First-principles data

- Pb4SnSe2Te3 [Imm2]: r2SCAN volume per atom 32.3 A^3/atom
- Fe-Ru-Ga compound Fe3RuGa2 [P1]: r2SCAN mean bond length at the Ru site for 10-fold coordination 2.607 angstrom
- Hf3Co2Au3 [P-62m]: N12 (remark: doubtful: it includes the strain energy of another functional's geometry) formation energy from the elements -0.51 eV per atom
- Ca-Mg compound CaMg3 [P63/mmc], (10-11)-oriented surface, 11.8 Å thick layer: LDA work function Φ 3.57 eV
- V-Co compound V8Co [I4/mmm]: MACE-MPA-0 (machine-learned potential) formation energy from the elements -0.07 eV per atom
- Sc-Zr-Fe compound ScZr2Fe [Pnma]: r2SCAN-L computed electronic band gap 0.00 eV
- scandium gallium nitride (Sc5GaN6) [C2/m], (010)-oriented surface, 9.4 Å thick layer: LDA (remark: doubtful: it includes the strain energy of another functional's geometry) E_surf 2.83 J m-2
- HfVO4 [C2/m]: TASK magnetic moment 0.17 Bohr magnetons per atom
- Sb2SSeTe, Ge_Sb center (site 4 of 6) in a sheet, 1 in every 18 substituted: PET-OMAD-S (machine-learned potential) substitutional energy 0.12 eV
- Hf-Au-In compound HfAuIn [P-6m2]: HSE06 near-Fermi-level density of states (DOS, window half-width ≈ 0.2 eV) 0.407 states/eV per atom, Fermi velocity averaged over the Fermi surface 6.254 10⁵ m/s
- CuAsSe [Pnma], neutral V_Se center, simulation box of 24 atoms: vdW-DF-C09 near-Fermi-level density of states (DOS, window half-width ≈ 0.4 eV) 0.171 states/eV per atom
- Fe-Pd-Ni compound Fe2PdNi2 [P4/mbm]: MACE-MPA-0 (machine-learned potential) (remark: without LO-TO splitting) highest optical phonon frequency at Γ 313 cm-1
- Fe3Al [I4/mmm], (100) surface, 4.0 Å film: PBEsol E_surf 2.47 J m-2
- chromium rhodium nitride (Cr2RhN) [R3m], (11-20)-oriented surface, 8.0 Å thick layer: HSE06 (remark: doubtful: it includes the strain energy of another functional's geometry) E_surf 2.36 J m-2
- HfSeTe [P2/m]: r2SCAN+D3(BJ) computed electronic band gap 0.00 eV
- magnesium mercury zinc sulfide (Mg2HgZnS4) [I-42m], (100)-oriented surface, 14.2 Å thick layer: HSE06 E_surf 0.93 J m-2
- VNbCSn [P-6m2], (11-20) surface, 4.7 Å film: HSE12 near-Fermi-level density of states (DOS, window half-width ≈ 0.2 eV) 0.263 states/eV per atom
- Mg-Ni-In compound MgNiIn5 [P4/mmm], Ag_Mg center, 1 in every 4 substituted: PBEsol near-Fermi-level density of states (DOS, window half-width ≈ 0.4 eV) 0.447 states/eV per atom
- Hf2Se3Te [P3m1], Sb_Te center (site 1 of 2), 1 in every 8 substituted: rVV10 substitutional energy 1.29 eV
- Ca-In compound CaIn3 [P63/mmc], neutral Ca_In center, 24-atom supercell, Ca-rich conditions: PBEsol formation enthalpy -0.62 eV
- bismuth tantalum oxide (BiTaO4) [Cm], (010)-oriented surface, 5.9 Å thick layer: HISS computed electronic band gap 4.79 eV [experiment: bulk BiTaO4 (phase not stated): band gap = 2.6 eV]
- iron arsenide (Fe3As) [Pm-3n], Pb_As center, 1 in every 8 substituted: optB88-vdW near-Fermi-level density of states (DOS, window half-width ≈ 0.4 eV) 0.746 states/eV per atom, degree of spin polarisation around EF -31.90 %, M_tot per cell 53.84 Bohr magnetons, maximum local spin moment 2.255 Bohr magnetons
- yttrium rhodium aluminum germanide (YRhAl4Ge2) [R-3m], neutral V_Ge center, 32-atom supercell, referenced to the pure elements: r2SCAN formation enthalpy 2.35 eV
- Sc-Zr compound Sc3Zr [P-6m2], (11-20)-oriented surface, 8.1 Å thick layer: r2SCAN near-Fermi-level density of states (DOS, window half-width ≈ 0.2 eV) 1.649 states/eV per atom
- Ga2Al2AsSb3 [C2], Si substituting for As, 1 in 4: PBEsol computed largest energy gap near the Fermi level 0.538 eV, computed energy separation between the highest filled and lowest empty states 0.000 eV
- B7P4AsSb2 [Cm], neutral Sb vacancy (site 1 of 2), 28-atom cell: r2SCAN mean radial shift ⟨Δr⟩ of the defect's first neighbours (negative if inward) 0.095 angstrom, greatest distance moved by any host atom 0.200 angstrom
- SrPo [Fm-3m], Se substituting for Po, 1 in 16: r2SCAN+D3(BJ)-ATM computed largest energy gap near the Fermi level 1.974 eV, computed energy separation between the highest filled and lowest empty states 1.974 eV
- ZrTi5C6 [C2/m], (010) surface, 13.9 Å film: LDA (remark: doubtful: it includes the strain energy of another functional's geometry) E_surf 4.09 J m-2
- H4MnAs3NS6 [R3], P_N center, 1 in every 4 substituted: PBE0 computed largest energy gap near the Fermi level 3.569 eV, computed energy separation between the highest filled and lowest empty states 3.569 eV, M_tot per cell 20 Bohr magnetons, maximum local spin moment 4.501 Bohr magnetons [experiment: undoped H4MnAs3NS6 (R3): band gap = 2.08 eV (optical absorption edge)]
- MgTi4O8 [I-4m2], neutral Ti interstitial, 26-atom cell: r2SCAN (remark: doubtful: the average over energy may be far from the value at the Fermi level itself, and can even change the other way) near-Fermi-level density of states (DOS, window half-width ≈ 0.4 eV) 0.389 states/eV per atom
- K2Li4AsSb [Pmm2]: HSE06 computed largest energy gap near the Fermi level 1.289 eV, computed energy separation between the highest filled and lowest empty states 1.289 eV
- α-ZrNCl, atomically thin sheet, 1-layer: r2SCAN+D3(BJ) cleavage energy Ecl 0.24 J m-2